{"compound": "Zr5C4O", "space_group": "R-3m, No. 166", "method": "DFT-r2SCAN", "cell volume per atom [Å^3/atom]": 12.9}
{"compound": "Ba(BF4)2", "space_group": "C2/m", "method": "DFT-r2SCAN", "cell volume per atom [Å^3/atom]": 12.6, "measured": "volume = 12.61 Å³/atom (200 K, diffraction)"}
{"compound": "V2NH", "space_group": "R-3m, No. 166", "method": "DFT-PBEsol", "cell volume per atom [Å^3/atom]": 7.9}
{"compound": "KScTe2", "space_group": "R-3m, No. 166", "method": "DFT-HSE06", "cell volume per atom [Å^3/atom]": 32.5}
{"compound": "Ca5Sb3", "space_group": "P63/mcm, No. 193", "method": "DFT-r2SCAN", "cell volume per atom [Å^3/atom]": 31.0, "measured": "volume = 31.02 Å³/atom (diffraction)"}
{"compound": "Ho6ZnS4", "space_group": "Cmcm, No. 63", "method": "r²SCAN+rVV10", "cell volume per atom [Å^3/atom]": 22.1}
{"compound": "Nb4GaC3", "space_group": "P63/mmc, No. 194", "method": "DFT-r2SCAN", "cell volume per atom [Å^3/atom]": 12.9}
{"compound": "La2Sc2O", "space_group": "P-3m1, No. 164", "method": "DFT-r2SCAN", "cell volume per atom [Å^3/atom]": 23.1}